## AuCuIn2Sb4 [#156]
PET-MAD-S 1.6 (machine-learned potential) results
remark: without LO-TO splitting
highest-frequency Γ mode without LO–TO splitting: 143 cm-1

## In5BP4Sb2 [#8]
MACE-MPA-0 (machine-learned potential) results
remark: without LO-TO splitting
highest-frequency Γ mode without LO–TO splitting: 536 cm-1

## Rh5Sn3 [#65]
PET-MAD-S 1.6 (machine-learned potential) results
remark: without LO-TO splitting
highest-frequency Γ mode without LO–TO splitting: 245 cm-1

## TiCu2Al5 [#139]
DFT (PBEsol) results
remark: without LO-TO splitting
highest-frequency Γ mode without LO–TO splitting: 337 cm-1

## K4TiVF10 [C2/m]
MACE-MPA-0 (machine-learned potential) results
remark: without LO-TO splitting
highest-frequency Γ mode without LO–TO splitting: 469 cm-1

## SrAlGeH [#156], +1% biaxial strain in the (10-10) plane
r2SCAN meta-GGA results
remark: doubtful: the cell may not be fully relaxed; without LO-TO splitting
highest-frequency Γ mode without LO–TO splitting: 1301 cm-1
observed: unstrained SrAlGeH (P3m1): highest zone-centre phonon 1250 cm⁻¹ (powder, infrared and inelastic neutron scattering)

## CaAgTeF [#129]
PET-MAD-S 1.6 (machine-learned potential) results
remark: without LO-TO splitting
highest-frequency Γ mode without LO–TO splitting: 268 cm-1

## Cs2ScRuO6 [#225]
MACE-MPA-0 (machine-learned potential) results
remark: without LO-TO splitting
highest-frequency Γ mode without LO–TO splitting: 637 cm-1

## NaLaSn2O6 [#123]
MACE-MPA-0 (machine-learned potential) results
remark: without LO-TO splitting
highest-frequency Γ mode without LO–TO splitting: 732 cm-1

## Ni6In [R-3]
DFT (PBEsol) results
remark: without LO-TO splitting
highest-frequency Γ mode without LO–TO splitting: 277 cm-1

## Hg2SnS2Te [#156]
PET-MAD-S 1.6 (machine-learned potential) results
remark: without LO-TO splitting
highest-frequency Γ mode without LO–TO splitting: 198 cm-1

## AuNCO [#63]
rVV10 results
remark: without LO-TO splitting
highest-frequency Γ mode without LO–TO splitting: 2101 cm-1